First-principles data

Task: estimate the DFT (r2SCAN) result for a freestanding sheet of monoclinic HfTiS4 (P2/m) (N = 2 layers).
Answer: electron affinity 5.72 eV

Q: What does DFT-PBE give for the (0 1 0) surface of monoclinic hafnium titanate (HfTiO4) (P21/m) (5.5 Å thin film)?
A: The calculated band gap is 3.59 eV.
In the lab, HfTiO4 (orthorhombic, Pbcn) shows an optical gap of 3.42 eV (nanostructure, nanocrystalline sputtered film, allowed indirect transition, optical transmission).

Task: estimate the hybrid DFT (HSE06) result for zinc-blende CuCl (F-43m).
Answer: calculated smallest direct gap 2.397 eV
As measured, it has a band gap of 3.3 eV (at the zone centre).

Task: estimate the DFT (r2SCAN) result for rhombohedral thallium arsenic selenide (Tl3AsSe3) (R3m).
Answer: calculated band gap 1.01 eV
Experiment gives Tl3AsSe3 (R3m) a band gap of 1.3 eV.

Task: estimate the DFT (r2SCAN) result for wurtzite SiGe (P63mc).
Answer: elastic constant C44 51.01 GPa, Poisson's ratio (Hill average) 0.198, longitudinal speed of sound in a polycrystal 6.569 km/s, transverse speed of sound in a polycrystal 4.030 km/s and elastic Debye temperature 477.8 K

Q: What does DFT-PBEsol give for the (1 0 0) surface of orthorhombic HfMoN2 (Pnnm) (7.5 Å thin film)?
A: The surface energy is 2.37 J/m².

Q: What does DFT-PBEsol give for trigonal CoRhAl (P3m1)?
A: The net magnetic moment is 0.35 μB per atom.

Q: What does HSE06@PBE give for Hg substituting for Cd in CdAl2Se4 (I41/amd) (1 in 4)?
A: The calculated widest gap near the Fermi level is 2.040 eV and the calculated gap between filled and empty levels is 2.040 eV.
Measurements on undoped CdAl2Se4 (I-4) find a band gap of 3.07 eV (single crystal, 85 K, transmittance and reflectance).

Task: estimate the PBE+D3(BJ) result for a freestanding sheet of rhombohedral ScSbSeTe2 (R3m) (N = 2 layers) (remark: doubtful).
Answer: work function 5.61 eV

Q: What does hybrid DFT (HSE06) give for orthorhombic MgNiF4 (Cmmm)?
A: The largest spin moment on one atom is 1.796 μB.

Q: What does DFT (LDA) give for a neutral Ta-on-Si antisite (site 1 of 3) in trigonal TaSi3C4 (P3m1) (simulation box of 32 atoms)?
A: The density of states within about 0.4 eV of the Fermi level is 0.238 states/eV per atom.

Task: estimate the PET-OMat-S+D3(BJ) (machine-learned potential) result for triclinic Cs2Ge2ICl2Br3 (P1).
Answer: volume 35.8 Å³ per atom

Q: What does DFT (LDA) give for a neutral Si vacancy in cristobalite silicon dioxide (P41212) (simulation box of 24 atoms)?
A: The calculated widest gap near the Fermi level is 3.584 eV and the calculated gap between filled and empty levels is 0.974 eV.
Measurements on undoped SiO2 (amorphous) find a band gap of 8.9 eV (approximate).

Q: What does PET-OMat-S (machine-learned potential) give for rhombohedral LaScH4 (R-3m)?
A: The volume is 12.0 Å³ per atom.

Q: What does DFT-PBE give for rocksalt lanthanum antimonide (remark: doubtful)?
A: The density of states within about 0.2 eV of the Fermi level is 0.135 states/eV per atom.

Task: estimate the DFT-PBEsol result for a neutral Cu vacancy in tetragonal NaCuO (I4/mmm) (36 atoms per supercell, pure elements as reference).
Answer: formation energy 1.34 eV